Q: What does r²SCAN+rVV10 give for orthorhombic UMoO₅ [P222₁, no. 17]?
A: The mean atomic volume is 13.8 Å^3/atom.
In experiments on UMoO5 (Pcca), the volume is 13.80 Å³/atom (293 K, diffraction).

Task: estimate the r2SCAN result for orthorhombic Lu₂CuMnO₅ [Pmn2₁, no. 31].
Answer: maximum local magnetic moment 3.13 Bohr magnetons, μ0M 0.00 T and min(E_non-FM) − EFM -56 meV per magnetic atom

Q: What does r2SCAN give for K2CrAs2 [Cmcm]?
A: The calculated lowest direct bandgap is 1.18 eV.

Task: estimate the r²SCAN+U result for orthorhombic BeMnO₂ [Pna2₁, no. 33].
Answer: maximum local magnetic moment 4.00 Bohr magnetons, μ0M 0.00 T and min(E_non-FM) − EFM -151 meV per magnetic atom

Q: What does r²SCAN+rVV10 give for orthorhombic Na₂SiN₂ [Ibam, no. 72]?
A: The elastic shear modulus is 38 GPa and the Young's modulus of elasticity is 98 GPa.

Task: estimate the r2SCAN result for davemaoite (CaSiO₃) [Pm3̄m, no. 221].
Answer: ρ 4.24 g/cm³, energy relative to competing phases 195 meV atom⁻¹ and atomisation energy per atom 6.14 eV per atom
As measured, CaSiO3 (Pm-3m) has a density of 4.23 g/cm³ (perovskite, 298 K).

Q: What does HSE06 give for cubic perovskite LaCuO₃?
A: The magnetic moment is 0.00 μB per atom.

Task: estimate the the Bethe-Salpeter equation for an X-ray absorption spectrum (on r²SCAN's bands) result for CsHfF5 [P4/mmm] (element: F, site: F1).
Answer: BSE absorption cross-section at the first F K-edge peak 2.004 Mb

Task: estimate the the RPA on the volume (on PBEsol's orbitals) result for kesterite Cu2ZnGeS4 [I-4].
Answer: V_RPA 18.58 Å^3/atom

Q: What does HSE06 give for tetragonal Li₄TiO₄ [P4/nmm, no. 129]?
A: The calculated energy band gap is 4.71 eV.

Task: estimate the r2SCAN result for tetragonal Th₃Sn₂N [P4/mbm, no. 127].
Answer: ρ 10.17 g/cm³, atomisation energy per atom 5.77 eV per atom and DOS at EF 0.53 per eV per atom

Task: estimate the r²SCANh result for wurtz-stannite Cu₂MgSiS₄.
Answer: magnetic moment 0.00 μB per atom

Q: What does rev-vdW-DF2 give for monoclinic (HClO)(Cl₂)·H₂O [Cm, no. 8]?
A: The ρ is 1.71 g/cm³.

Q: What does r²SCAN+U give for orthorhombic La₂NiO₄ [Cmce, no. 64]?
A: The ρ is 6.96 g/cm³ and the energy relative to competing phases is 10 meV atom⁻¹.
In the lab, La2NiO4 (Fmmm) shows a density of 7.02 g/cm³ (powder, 298 K, from literature cell parameters, X-ray density).

Q: What does r2SCAN give for tetragonal YMn₄Th₃N₈ [P4/mmm, no. 123]?
A: The magnetic moment is 0.00 μB per atom.

Task: estimate the r2SCAN result for monoclinic Ba₂RuZn₃As₄ [C2/m, no. 12].
Answer: magnetic moment 0.00 μB per atom